Within HSE06@PBE, a sheet of skippenite (Bi2Se2Te) (space group R-3m) (3 layers) is found to have a theoretical band gap of 1.07 eV. In experiments on bulk Bi2Se2Te (alloy, R-3m), the band gap is 0.25 eV (ARPES at 10-80 K).